Computed values

[HSE06 hybrid DFT] tetragonal thallium indium diselenide (TlInSe2) [I4/mcm, tetragonal]: calculated band gap = 0.83 eV [experiment: band gap = 1.18 eV (300 K, optical absorption edge)]
[HSE06@PBE] (11-20)-oriented rhombohedral HgZnS2 surface [R3m, rhombohedral], 4.0 Å thick film: calculated smallest direct gap = 2.869 eV